| compound | symmetry | system | theory | remark | result | measured |
|---|---|---|---|---|---|---|
| ordered Hf0.75Zr0.25O2 | Pmm2 | ε_biax = +1.6% in the (100) plane | rSCAN | - | computed band gap 4.87 eV | - |
| L10 FePt | P4/mmm | -1% biaxial strain in the (001) plane | GGA-PBE | - | volume 13.9 Å³/atom | unstrained FePt (P4/mmm): volume 13.80 Å³/atom (diffraction) |
| PtFe2 | R32 | - | r2SCAN+rVV10 | - | net magnetic moment 2.01 μB/atom | - |
| Mg2ScNbO6 | P4/mmm | - | GLLB-SC | - | mean electron effective mass 0.55 m_e | - |
| ordered PtS0.2Se1.2Te0.6 | P3m1 | - | r2SCAN+D3(BJ) | - | volume 21.9 Å³/atom | - |
| Si6GeC5 | P31m | +3% uniaxial deformation along [11-20] | LAK | - | hole mass (harmonic mean over directions) 0.518 m_e | - |
| WMo3Se3Te5 | P3m1 | - | vdW-DF-C09 | - | hole mass (harmonic mean over directions) 1.005 m_e | - |
| ordered ScIn0.5Ga0.5Se3 | R3 | ε_biax = -2% in the (0001) plane | GLLB-SC | - | hole mass (harmonic mean over directions) 0.677 m_e | - |
| LiInRbKCl6 | F-43m | - | r²SCAN | - | volume 25.8 Å³/atom | - |
| Pd2LaGe2 | I4/mmm | - | GGA-PBE | - | volume 20.1 Å³/atom | - |
| Ga4P2AsSb | R3m | on the lattice of In4P2AsSb | GGA-PBE | without LO-TO splitting | highest zone-center phonon frequency 260 cm-1 | - |
| rock-salt SrTe | Fm-3m | - | revPBE | without LO-TO splitting | highest zone-center phonon frequency 104 cm-1 | - |
| ZnFeTe2 | P-4m2 | ε_biax = +3.6% in the (001) plane | rev-vdW-DF2 | - | lattice constant a 4.186 Å; lattice constant c 5.891 Å; density 6.055 g/cm³; mean distance to the nearest neighbour 2.672 Å; shortest distance from Te to its first shell of neighbours 2.672 Å; longest distance from Te to its first shell of neighbours 2.672 Å | - |
| ordered Ba0.5Sr0.5TiO3 | Pm | -3% uniaxial deformation along [100] | GGA-PBE | - | energy relative to the unstrained cell 2.487 meV/atom; uniaxial stress, positive in tension -2.893 GPa | - |
| ZnAuOsTa | P4mm | at 8 GPa | GGA-PBEsol | - | lattice constant a 3.309 Å; lattice constant c 5.501 Å; density 17.46 g/cm³; mean distance to the nearest neighbour 2.549 Å; mean distance from the Au site to its 14 nearest neighbours 2.930 Å | - |
| ordered Sr0.5Ca0.5TaO3 | P4/mmm | - | GGA-PBE | - | density of states within about 0.2 eV of the Fermi level 0.247 states/eV per atom | - |